DFT results

When alpha-gallium monotelluride is calculated with SCAN, the lattice parameter a is 18.039 Å, the b-axis lattice constant is 4.089 Å, the unit cell dimension c is 10.708 Å and the lattice angle β is 106.56 deg. When GaTe (C2/m) is measured, a = 17.404, b = 4.077, c = 10.456 Å (on the paper's own axes).
When Cu2Sc [I4/mmm] is calculated with PBEsol, the lattice parameter a is 3.253 Å and the unit cell dimension c is 8.247 Å.